First-principles data

## Li3Ga2 [R-3m], (0001) surface, 18.4 Å film
LDA results
remark: doubtful: it includes the strain energy of another functional's geometry
surface energy: 2.10 J/m²

## Ni₂LaP₂(100) [I4/mmm], 8.0 Å film
GGA-PBE results
calculated band gap: 0.00 eV
observed: bulk Ni2LaP2 (I4/mmm): band gap 0 eV (a metal, no gap)

## MoSiC₂ [R3m]
SCAN results
density of states within about 0.4 eV of the Fermi level: 0.439 states/eV per atom

## LuY₂LaO₆(112̄0) [P3m1], 7.4 Å film
RPBE results
electron affinity: 0.69 eV

## MgH₄ZnO₄, neutral O monovacancy (V_O) (3-fold site) in a sheet, 20-atom cell, from the pure elements
LDA results
remark: doubtful: it includes the strain energy of another functional's geometry
formation energy: 4.18 eV

## PbSiC2 [P3m1]
HSE results
calculated widest gap near the Fermi level: 0.783 eV
calculated gap between filled and empty levels: 0.783 eV

## Ba2CaPbNb4O12 [Fmmm]
r²SCAN results
lattice constant a: 8.134 Å
lattice constant b: 8.134 Å
lattice constant c: 16.23 Å

## HgZn2Se3 [Imm2]
Stillinger-Weber (force field) results
remark: without LO-TO splitting
highest zone-center phonon frequency: 324 cm⁻¹

## SnGe4C [P3m1], (11-20) surface, 3.9 Å film
GGA-PBEsol results
surface energy: 0.40 J/m²

## MoW₂NbSe₈ [P6̄m2]
GFN1-xTB (tight binding) results
density of states within about 0.4 eV of the Fermi level: 0.276 states/eV per atom

## Al₂Ga₃As₅(100) [Imm2], 4.1 Å film
PET-OMAD-S+D3(BJ) (machine-learned potential) results
surface energy: 0.86 J/m²

## LiNO₃ (lithium nitrate) [R3̄c], neutral N monovacancy (V_N), 40-atom cell, from the pure elements
r²SCAN results
remark: doubtful: it includes the strain energy of another functional's geometry
formation energy: 2.81 eV

## MoWSTe₃ [Pmc2₁], nanosheet, 1 layer
MS2 results
remark: doubtful: it includes the strain energy of another functional's geometry
formation energy: -0.34 eV per atom

## BN (boron nitride) [P6̄m2], nanosheet, 4 layers
rev-vdW-DF2 results
calculated band gap: 4.29 eV
observed: BN (P-6m2): optical gap 6.1 eV (film, 1 layer, 10 K, deep-UV reflectance and photoluminescence)

## YCu [Pm-3m], (110) surface, 4.8 Å film
LDA results
remark: doubtful: it includes the strain energy of another functional's geometry
surface energy: 1.23 J/m²

## BaFe2Al9 [P6/mmm], neutral O interstitial, 24-atom cell, from the pure elements
revTPSS results
remark: doubtful: it includes the strain energy of another functional's geometry
formation energy: -1.25 eV